Calculated properties

Q: What does r²SCAN give for Hf2TiWSi8 [C222]?
A: The mean density of states in a window of roughly ±0.4 eV centred on E_F is 0.285 states/eV per atom.

Q: What does BLYP give for Ti4Pt3NiSi8 [Pm]?
A: The mean density of states in a window of roughly ±0.4 eV centred on E_F is 0.583 states/eV per atom.

Q: What does GGA-PBEsol give for Nb3WO8 [Cmmm] (remark: doubtful: the cell isn't fully relaxed)?
A: The mean density of states in a window of roughly ±0.4 eV centred on E_F is 0.462 states/eV per atom.

Task: estimate the GGA-PBE result for Mn2AuNiSb2 [P-62m].
Answer: mean density of states in a window of roughly ±0.4 eV centred on E_F 0.687 states/eV per atom, degree of spin polarisation around E_F -25.94 % and largest local spin magnetic moment μ_spin 3.747 μ_B

Task: estimate the LDA result for RuTa3O8 [Cm] (at a pressure of 6 GPa).
Answer: mean density of states in a window of roughly ±0.4 eV centred on E_F 0.132 states/eV per atom

Task: estimate the r²SCAN result for Hf2TiNbN4 [Cmmm].
Answer: mean density of states in a window of roughly ±0.4 eV centred on E_F 0.386 states/eV per atom and energy relative to the P2/m ordering 4.917 meV/atom

Experimentally, TiAu (orthorhombic Pmma) at ambient pressure has an ordered moment of 0.15 μB (for Ti, neutron diffraction).
Q: What does WC give for TiAu [Pmma] (at a pressure of 9 GPa)?
A: The mean density of states in a window of roughly ±0.4 eV centred on E_F is 1.011 states/eV per atom, the degree of spin polarisation around E_F is 5.32 % and the largest local spin magnetic moment μ_spin is 0.294 μ_B.

Q: What does AM05 give for Ti2NbVS8 [Pmmm]?
A: The mean density of states in a window of roughly ±0.4 eV centred on E_F is 0.479 states/eV per atom and the largest local spin magnetic moment μ_spin is 0.001 μ_B.

Task: estimate the r²SCAN+rVV10 result for MgRuO3 [Pnma].
Answer: mean density of states in a window of roughly ±0.4 eV centred on E_F 0.355 states/eV per atom, degree of spin polarisation around E_F -79.64 % and largest local spin magnetic moment μ_spin 1.470 μ_B

Task: estimate the GGA-PBEsol result for Hf3Mo3C4Si2 [P-3m1] (with the lattice vectors of Ti3Mo3C4Si2).
Answer: mean density of states in a window of roughly ±0.4 eV centred on E_F 0.418 states/eV per atom

Task: estimate the rev-vdW-DF2 result for TaMo3S4Se4 [P3m1].
Answer: mean density of states in a window of roughly ±0.4 eV centred on E_F 0.212 states/eV per atom

Task: estimate the MS2 result for RuNiSi4 [C2/m].
Answer: mean density of states in a window of roughly ±0.4 eV centred on E_F 0.238 states/eV per atom

Q: What does r²SCAN give for ordered TiSe0.5Te1.5 [P2_1/m] (with the lattice vectors of Mo2SeTe3)?
A: The mean density of states in a window of roughly ±0.4 eV centred on E_F is 0.463 states/eV per atom.

Task: estimate the r²SCAN result for W5Mo2N7 [P-6m2] (uniaxially strained by +2% along [0001], zero transverse strain).
Answer: mean density of states in a window of roughly ±0.4 eV centred on E_F 0.522 states/eV per atom, strain-induced change in total energy 7.539 meV/atom and uniaxial tensile stress (negative in compression) 11.95 GPa

Task: estimate the GGA-PBE result for γ-Co2SiO4 (remark: doubtful: the average over energy may be far from the value at the Fermi level itself, and can even change the other way).
Answer: mean density of states in a window of roughly ±0.4 eV centred on E_F 0.577 states/eV per atom

Q: What does LAK give for Mo6C5 [C2/m] (-0.8% (001) biaxial strain)?
A: The mean density of states in a window of roughly ±0.4 eV centred on E_F is 0.581 states/eV per atom, the strain-induced change in total energy is 1.387 meV/atom and the mean biaxial stress (tension positive) is -2.501 GPa.

Task: estimate the r²SCAN+rVV10 result for Sn2Si6C7Ge [P3m1] (+0.8% (0001) biaxial strain).
Answer: mean density of states in a window of roughly ±0.4 eV centred on E_F 0.091 states/eV per atom

Q: What does WC give for La2ScIn9 [P-3m1]?
A: The mean density of states in a window of roughly ±0.4 eV centred on E_F is 0.474 states/eV per atom.

Task: estimate the GGA-PBEsol result for HfVO4 [P2_1/c] ([010] axis strained uniaxially by -0.8%).
Answer: mean density of states in a window of roughly ±0.4 eV centred on E_F 0.419 states/eV per atom, largest local spin magnetic moment μ_spin 0.987 μ_B, strain-induced change in total energy 0.353 meV/atom and uniaxial tensile stress (negative in compression) -1.190 GPa

Task: estimate the WC result for MnPdGe [P-62m] (ferromagnetic).
Answer: mean density of states in a window of roughly ±0.4 eV centred on E_F 0.419 states/eV per atom, degree of spin polarisation around E_F -37.98 % and largest local spin magnetic moment μ_spin 3.615 μ_B

Task: estimate the LDA result for CrNbAs2Cl2 [P-6m2].
Answer: mean density of states in a window of roughly ±0.4 eV centred on E_F 0.397 states/eV per atom

Q: What does r²SCAN give for Ta2NbN3 [Imm2] (+1.2% (001) biaxial strain)?
A: The mean density of states in a window of roughly ±0.4 eV centred on E_F is 0.112 states/eV per atom, the strain-induced change in total energy is 6.166 meV/atom and the mean biaxial stress (tension positive) is 7.298 GPa.

Q: What does GGA-PBE give for NbW3Se8 [Imm2] (at 2 GPa) (remark: doubtful)?
A: The mean density of states in a window of roughly ±0.4 eV centred on E_F is 0.264 states/eV per atom.

Task: estimate the SCAN result for LiV2O4 [Fd-3m] (-3% uniaxial strain along [001]).
Answer: mean density of states in a window of roughly ±0.4 eV centred on E_F 0.290 states/eV per atom, degree of spin polarisation around E_F 91.34 % and largest local spin magnetic moment μ_spin 1.405 μ_B